Simulation summary

Calculations on Mo6RuNi in Pm-3 with GGA-PBEsol (remark: without LO-TO splitting) yield an ω_max(Γ) of 289 cm^-1.
With GGA-PBEsol, we obtain for TlYS2 in R-3m (remark: without LO-TO splitting) an ω_max(Γ) of 266 cm^-1.
Calculations on FeCo2Ni in P-6m2 with EAM (force field) (remark: without LO-TO splitting) yield an ω_max(Γ) of 308 cm^-1.
With MACE-MPA-0+D3(BJ) (machine-learned potential), we obtain for YLuAl2O6 in P-3m1 (remark: without LO-TO splitting) an ω_max(Γ) of 839 cm^-1.
Calculations on Ga3Al2N3As2 in R3m with MACE-MPA-0 (machine-learned potential) (remark: without LO-TO splitting) yield an ω_max(Γ) of 627 cm^-1.
With PET-OMAD-S (machine-learned potential), we obtain for TiTa5C6 in P-3m1 (remark: without LO-TO splitting) an ω_max(Γ) of 701 cm^-1.
With GGA-PBE, we obtain for B2 TiRu in Pm-3m (remark: without LO-TO splitting) an ω_max(Γ) of 220 cm^-1.
Calculations on CdZnTe2 in P-4m2 (+2.4% (110) biaxial strain) with bond-order (force field) (remark: without LO-TO splitting) yield an ω_max(Γ) of 230 cm^-1.
Calculations on PbHg2SSe2 in P-3m1 with PET-OMAD-S (machine-learned potential) (remark: without LO-TO splitting) yield an ω_max(Γ) of 180 cm^-1.
With GGA-PBEsol, we obtain for TlPbBr3 in Pm-3m (remark: without LO-TO splitting) an ω_max(Γ) of 110 cm^-1.
Calculations on Ge2Si in C2/m (+0.5% biaxial strain in the (001) plane) with GGA-PBE (remark: without LO-TO splitting) yield an ω_max(Γ) of 448 cm^-1.
Calculations on W2Mo in P-3m1 with GGA-PBEsol (remark: without LO-TO splitting) yield an ω_max(Γ) of 231 cm^-1.
Measurements on ZnSe (zinc blende, F-43m) find a highest zone-centre phonon of 205 cm⁻¹ (powder, 300 K, Raman scattering). Calculations on NaCl-type ZnSe with GGA-PBEsol (remark: without LO-TO splitting) yield an ω_max(Γ) of 84 cm^-1.
With SevenNet-l3i5 (machine-learned potential), we obtain for Ca2SrZr3O9 in P4/mmm (remark: without LO-TO splitting) an ω_max(Γ) of 790 cm^-1.
With GGA-PBEsol, we obtain for C14 TaCr2 (external pressure of 5 GPa) (remark: without LO-TO splitting) an ω_max(Γ) of 410 cm^-1.
With MACE-MPA-0 (machine-learned potential), we obtain for Na2Hg2CTe in P-6m2 (remark: without LO-TO splitting) an ω_max(Γ) of 166 cm^-1.
Experiment gives unstrained FeS2 (Pnnm) a highest zone-centre phonon of 455 cm⁻¹ (Raman scattering). Calculations on marcasite FeS2 in Pnnm (-1% (001) biaxial strain) with r²SCAN (remark: without LO-TO splitting) yield an ω_max(Γ) of 471 cm^-1.
With MACE-MPA-0 (machine-learned potential), we obtain for Cd2PI in P3m1 (+3% uniaxial deformation along [11-20]) (remark: without LO-TO splitting) an ω_max(Γ) of 294 cm^-1.
Experiment gives GaSb (F-43m) a highest zone-centre phonon of 226 cm⁻¹ (by Raman scattering, on a bulk sample). With GGA-PBEsol, we obtain for GaSb (+1.5% (001) biaxial strain) (remark: without LO-TO splitting) an ω_max(Γ) of 216 cm^-1.
With GGA-PBE, we obtain for CuPt-ordered In2PAs (remark: without LO-TO splitting) an ω_max(Γ) of 290 cm^-1.
With GGA-PBE, we obtain for Pb2SnSe3 in P-3m1 (external pressure of 1 GPa) (remark: without LO-TO splitting) an ω_max(Γ) of 151 cm^-1.
With SevenNet-l3i5 (machine-learned potential), we obtain for K2TaBiO6 in Amm2 (remark: without LO-TO splitting) an ω_max(Γ) of 714 cm^-1.
Experiment gives SiC (3-layer polytype, F-43m) a highest zone-centre phonon of 795 cm⁻¹ (Raman). Calculations on 4H-SiC (initial space group P63mc, form 1) with r²SCAN (remark: without LO-TO splitting) yield an ω_max(Γ) of 929 cm^-1.
With GGA-PBE, we obtain for Pb2Zn2SeSTe2 in P3m1 (remark: without LO-TO splitting) an ω_max(Γ) of 278 cm^-1.
With GGA-PBE, we obtain for NaCaAsO4 in Pnma (+3% (001) biaxial strain) (remark: without LO-TO splitting) an ω_max(Γ) of 820 cm^-1.
With PET-OMAD-S (machine-learned potential), we obtain for TaWC2 in P4/mmm (+1.5% biaxial strain in the (001) plane, other dimensions held) (remark: without LO-TO splitting) an ω_max(Γ) of 615 cm^-1.
Calculations on HfRuCrN3 in I4mm with PET-OMat-S (machine-learned potential) (remark: without LO-TO splitting) yield an ω_max(Γ) of 607 cm^-1.
With r²SCAN, we obtain for a sheet of BiCl3 (remark: without LO-TO splitting) an ω_max(Γ) of 252 cm^-1.
With GGA-PBE, we obtain for TiSiO4 in Cmmm (at the lattice parameters of SnSiO4) (remark: without LO-TO splitting) an ω_max(Γ) of 732 cm^-1.
Calculations on InGaPSb in Pmm2 (-0.8% (010) biaxial strain) with GGA-PBEsol (remark: without LO-TO splitting) yield an ω_max(Γ) of 303 cm^-1.
Calculations on LaIrGe3 in I4mm (at 4 GPa) with r²SCAN (remark: without LO-TO splitting) yield an ω_max(Γ) of 265 cm^-1.
Calculations on BaCaSn2O6 in Amm2 (on the lattice of BaCaTi2O6) with GGA-PBEsol (remark: without LO-TO splitting) yield an ω_max(Γ) of 961 cm^-1.